Computed values

hexagonal GeSb4Te7 in P-3m1 was studied in LDA, where its volume equals 30.3 Å³ per atom.
Bi1 Ge2 Sb1 Te5 in Cm was studied in PBEsol, where its volume equals 30.5 Å³ per atom.
WMoP3Sb in Cm was studied in BLYP, where its volume equals 17.8 Å³ per atom.
Ta2AsP in Imm2 (+3% uniaxial strain along [010]) was studied in MACE-MPA-0 (machine-learned potential), where its volume equals 16.7 Å³ per atom.
C15 CaPt<sub>2</sub> (at 1.5 GPa) was studied in MACE-MPA-0 (machine-learned potential), where its volume equals 18.8 Å³ per atom.
C4 Nb1 Zr3 in Pm-3m was studied in PBEsol, where its volume equals 12.3 Å³ per atom.
When As2 Co1 (P21/c) is measured, the volume is 15.42 Å³/atom (diffraction). Within r2SCAN, As2 Co1 in Pa-3 is found to have a volume of 15.5 Å³ per atom.
Within r2SCAN, CdSnSb2 in I-42d (+1.5% biaxial strain in the (001) plane) is found to have a volume of 35.4 Å³ per atom.
Within LDA, Ag1 Na5 Te3 in P-62m is found to have a volume of 30.2 Å³ per atom.
In the lab, unstrained Li2TiO3 (C2/c) shows a volume of 8.86 Å³/atom (diffraction). Within PBE, beta-Li<sub>2</sub>TiO<sub>3</sub> (+2% biaxial strain in the (100) plane) is found to have a volume of 9.3 Å³ per atom.
When Ti2Ga (P63/mmc) at ambient pressure is measured, the volume is 16.15 Å³/atom (diffraction). Within PBEsol, Ti2Ga in P63/mmc (at 7.5 GPa) is found to have a volume of 14.8 Å³ per atom.
In1 Se5 Sr2 Y1 in Cmc2<sub>1</sub> was studied in PBEsol, where its volume equals 26.8 Å³ per atom.
As1 B2 N1 in P3m1 was studied in LDA, where its volume equals 9.4 Å³ per atom.
Within PBEsol, LaBi2 in Cmce (+2% biaxial strain in the (010) plane) is found to have a volume of 32.8 Å³ per atom.
Within PBE+U, As2 Co1 Mn1 V2 in R3m (-3% biaxial strain in the (11-20) plane) is found to have a volume of 13.7 Å³ per atom.
Ni3HgO4 in Pm-3n was studied in PBE, where its volume equals 10.6 Å³ per atom.